DFT results

PBE gives FeB-type MnB a longest Mn–X distance (X = first-shell neighbor) of 2.227 Å.
r²SCAN gives InB3N2As2 (R3m) (pressurized to 16 GPa) a mean atomic volume of 11 Å³/atom.
RPBE gives intermetallic ReRu (R-3m) (remark: doubtful: it includes the strain energy of another functional's geometry) an energy difference ΔE with respect to the P3m1 phase of 112.2 meV/atom.
AM05 gives Fe7Si4 (P-6m2) a magnetic moment of 1.0 μB per atom.
BKS (force field) gives beta-tridymite SiO2 (P63/mmc) (-0.8% biaxial strain in the (10-10) plane) a mean atomic volume of 17 Å³/atom. In the lab, unstrained SiO2 (P63/mmc) shows a volume of 15.23 Å³/atom (diffraction).
r²SCAN predicts that yttrium gallium oxide (YGaO3) (P3m1) has a directional harmonic mean hole mass ⟨1/mh*⟩⁻¹ of 1.481 m_e.
MACE-MPA-0 (machine-learned potential) gives niobium tungsten iridium oxide (NbWIr2O8) (Pm) (remark: doubtful: it relaxed to a cell whose proportions differ from the given one's by over 8%; without LO-TO splitting) a maximum zone-center phonon frequency (no LO-TO splitting) of 636 cm^-1.
PBEsol gives intermetallic TaCu (R-3m) (biaxial ε∥ = +1.5%, (0001) plane) a lattice parameter along the a axis of 2.801 Å, a length of lattice vector c of 13.56 Å, a ρ of 13.21 g/cm3, an average nearest-neighbor distance ⟨dNN⟩ of 2.780 Å, a minimum first-shell coordination distance d_min of Ta of 2.780 Å and a longest Ta–X distance (X = first-shell neighbor) of 2.801 Å.
MACE-MPA-0 (machine-learned potential) gives lead copper magnesium oxide (Pb2CuMgO4) (P4/mmm) a minimum optical phonon frequency ω_min at the Γ point (imaginary modes negative) of -149.0 cm^-1.
LDA+U gives SrTi2B2O7 (R32) a highest spin magnetic moment among all atomic sites of 0.947 μ_B.
PBE gives NbAs (I41md) (remark: doubtful) a single-crystal elastic constant C44 of 61.23 GPa, a Poisson's ratio (Hill) of 0.302, a longitudinal wave velocity of the polycrystalline aggregate of 5.745 km s⁻¹, a polycrystalline transverse sound velocity of 3.062 km s⁻¹ and a Debye temperature from elastic constants of 390.5 K. When it is measured, the Debye temperature is 450 K (Weyl semimetal phase, single crystal, calorimetric, thermal relaxation calorimetry).
PBEsol gives Ni4GeSi3 (P21) (biaxial ε∥ = -1.5%, (001) plane) a mean atomic volume of 12 Å³/atom.